Compound	Symmetry	Case	Theory	Remark	Result	observed
La2PtS	No. 166	-	r2SCAN	-	energy of formation -1.79 eV/atom	-
Ca2NI	No. 194	+2% biaxial strain in the (10-10) plane	mBEEF	-	energy relative to the unstrained cell 5.832 meV/atom; mean in-plane stress, positive in tension 1.978 GPa	-
MoPd3	No. 25	-	HSE06	-	density of states within about 0.2 eV of the Fermi level 0.897 states/eV per atom; mean Fermi velocity 3.513 10⁵ m/s	-
HfSi2	P6222	-	r2SCAN+rVV10	-	volume 15.9 Å³/atom	HfSi2 (Cmcm): volume 16.23 Å³/atom (diffraction)
Cs3K2AgSb2	No. 166	-	PBEsol	-	bulk modulus 15 GPa	-
Zr3NbCN3	Amm2	-	PBEsol+DMFT	-	largest lasting moment of a d shell in the paramagnet 0.120 μB; largest instantaneous moment of a d shell 1.624 μB; mass enhancement of the quasiparticles 1.053	-
Sb2SSeTe	No. 11	-	PET-OMat-S+D3(BJ) (machine-learned potential)	-	volume 27.6 Å³/atom	-
Ag4Cu4BiSb3	No. 215	-	r2SCAN	-	volume 19.9 Å³/atom	-
KScMnCl6	No. 149	-	r2SCAN+rVV10	-	largest spin moment on one atom 4.558 μB	-
fcc aluminum	-	-2.4% uniaxial strain along [111]	WC	doubtful: the k-mesh, or the interpolation on it, may be too coarse	volume 16.0 Å³/atom	unstrained Al (Fm-3m): volume 16.41 Å³/atom (diffraction)
PdNi2Ge4	No. 166	+1.5% biaxial strain in the (0001) plane	r2SCAN	-	strain normal to the (0001) plane -0.873 %	-
Na3H2At	No. 139	-	r2SCAN	-	lattice constant a 4.583 Å; lattice constant c 12.06 Å; density 3.683 g/cm³; mean distance to the nearest neighbour 2.496 Å; mean distance from Na to its 2 nearest neighbours 2.369 Å	-
Ta2NbCN2	Imm2	-	r2SCAN	-	volume 11.7 Å³/atom	-
HgBi2F8	No. 12	-	PBEsol	-	mean electron mass 1.66 m_e	-
WMoGe2Si2	Cm	-	SevenNet-0 (machine-learned potential)	-	shear modulus (Hill average) 49.26 GPa; Young's modulus (Hill average) 135.6 GPa; Poisson's ratio (Hill average) 0.376; longitudinal speed of sound in a polycrystal 5.207 km/s; transverse speed of sound in a polycrystal 2.320 km/s; elastic Debye temperature 319.2 K	-
Ga4GeAs2Se	No. 121	-	GW (G₀W₀@HSE06)	-	theoretical band gap 1.54 eV	-